Calculated properties

Task: estimate the DFT (PBEsol) result for Pb₂SbVO₆ (Pmm2, No. 25) (+1% uniaxial strain along [010], other dimensions held).
Answer: net magnetization 0.12 μB/atom

Task: estimate the DFT (LDA) result for InGaP2 (P3m1).
Answer: lowest ω_opt(Γ) (< 0 if imaginary) 60.01 cm⁻¹

Q: What does SevenNet-l3i5 (machine-learned potential) give for InAg₃Au (R3m, No. 160)?
A: The E_f is 0.02 eV per atom.

Task: estimate the DFT (PBEsol) result for Sn₈AuCo (C222, No. 21) (remark: without LO-TO splitting).
Answer: top zone-centre optical mode 197 cm⁻¹

Q: What does DFT (r2SCAN) give for Au?
A: The D(E) averaged from about 0.2 eV below to about 0.2 eV above EF is 0.279 states/eV per atom and the Fermi-surface average of vF is 13.93 10⁵ m/s.

Q: What does DFT (LDA) give for TaNbO5 (Pm) (at 12 GPa)?
A: The average volume per atom is 11.5 Å³ per atom.

Task: estimate the CHGNet 0.3.0 (machine-learned potential) result for ordered Mg₀.₅Zn₀.₅O (R-3m, No. 166) (-2% biaxial strain in the (0001) plane).
Answer: E_strain 7.185 meV/atom and average in-plane stress (tensile positive) -5.988 GPa

Task: estimate the DFT (PBEsol) result for Zr₃N₄ (I-43d, No. 220).
Answer: lowest ω_opt(Γ) (< 0 if imaginary) 60.30 cm⁻¹, one-third of the trace of the high-frequency dielectric tensor 7.381, direction-averaged n(0) 2.717 and birefringence Δn (ne − no) 0.000
Measurements on Zr3N4 (phase not stated) find a refractive index of 3.2.

Q: What does rigid-ion Morse (force field) give for SrCaZrTiO6 (I-4) (+1% uniaxial strain along [100])?
A: The E_strain is 0.806 meV/atom and the uniaxial stress (+ tensile, − compressive) is 2.033 GPa.

Task: estimate the PBE+D3(BJ) result for SnPbP₂ (R3m, No. 160).
Answer: harmonic average of the effective mass of holes over crystal directions 0.407 m_e

Q: What does DFT (PBE) give for ordered Ba₀.₅Sr₀.₅MnO₃ (P-6m2, No. 187) (spins ferromagnetic)?
A: The maximum local spin moment is 2.807 μB.

Q: What does PBE0@PBE give for CdCl₂ (R-3m, No. 166)?
A: The calculated band-gap energy is 5.49 eV.
In experiments on it, the band gap is 6.4 eV (single crystal, near-normal-incidence reflectance).

Task: estimate the MACE-MPA-0 (machine-learned potential) result for Sn₂Au₃Ni₃ (Pm, No. 6) (-0.5% biaxial strain in the (001) plane).
Answer: E_strain 0.292 meV/atom and average in-plane stress (tensile positive) -0.567 GPa

Task: estimate the PET-OMAD-S+D3(BJ) (machine-learned potential) result for ordered Mg₀.₄Zn₀.₆Se₀.₂Te₀.₈ (R3m, No. 160).
Answer: E_f -0.51 eV per atom

Q: What does PBE+D3 give for Mg₂PCl (R3m, No. 160)?
A: The lowest ω_opt(Γ) (< 0 if imaginary) is 76.28 cm⁻¹.

Task: estimate the DFT (PBEsol) result for SnS₂ (Fd-3m, No. 227).
Answer: average volume per atom 23.0 Å³ per atom

Q: What does DFT (PBE) give for Al₅InAs₆ (P31m, No. 157)?
A: The calculated direct gap Eg,dir is 1.336 eV.

Q: What does PET-OMat-S (machine-learned potential) give for SiVN₂F₂ (Pm, No. 6)?
A: The average volume per atom is 14.0 Å³ per atom.

Q: What does DFT (PBE) give for NbBiO₄ (Cmmm, No. 65)?
A: The harmonic average of the effective mass of holes over crystal directions is 0.381 m_e.

Q: What does PET-OMat-S (machine-learned potential) give for NbW4 (R-3m)?
A: The E_f is -0.05 eV per atom.

Q: What does DFT (LDA) give for Cr₂As (P4/nmm, No. 129) (+2% biaxial strain in the (001) plane)?
A: The average volume per atom is 12.7 Å³ per atom.
In experiments on unstrained Cr2As (P4/nmm), the volume is 13.64 Å³/atom (diffraction).

Task: estimate the DFT (PBE) result for Mo₂Ta (I4/mmm, No. 139).
Answer: average volume per atom 16.6 Å³ per atom

Q: What does DFT (PBE) give for Ti₂ZrPb₃O₉ (Cmm2, No. 35)?
A: The average volume per atom is 14.2 Å³ per atom.

Q: What does DFT (r2SCAN) give for SnC (P6₃mc, No. 186) (remark: without LO-TO splitting)?
A: The top zone-centre optical mode is 662 cm⁻¹.

Q: What does SevenNet-0 (machine-learned potential) give for Cu2CdO4 (I41/a)?
A: The lowest ω_opt(Γ) (< 0 if imaginary) is 96.20 cm⁻¹.

Q: What does DFT (PBE) give for ordered Sn₀.₁₂₅Ge₀.₁₂₅Si₀.₇₅ (P-42m, No. 111) (+1.5% uniaxial strain along [110])?
A: The average volume per atom is 22.7 Å³ per atom.

Q: What does DFT (LDA) give for an isolated sheet of CdO (+1.2% biaxial strain in its plane)?
A: The highest zone-center phonon frequency of the computed cell is 464.9 cm⁻¹.

Task: estimate the DFT (LDA) result for MoAlN₂ (P-3m1, No. 164).
Answer: average volume per atom 9.0 Å³ per atom

Task: estimate the hybrid DFT (HSE06) result for a sheet of AgCl.
Answer: CBM depth below vacuum 4.53 eV

Q: What does DFT (PBEsol) give for Ga₂InP₂As (Imm2, No. 44) (-2.4% uniaxial strain along [100])?
A: The maximum first-shell Ga–neighbour separation r_max is 2.437 Å and the average lateral strain is 0.581 %.

Q: What does DFT (r2SCAN) give for SnPbSr₂O₆ (P4/mmm, No. 123)?
A: The calculated direct gap Eg,dir is 1.540 eV.

Task: estimate the MACE-MPA-0 (machine-learned potential) result for V₃HfO₈ (Immm, No. 71).
Answer: bulk modulus K 217 GPa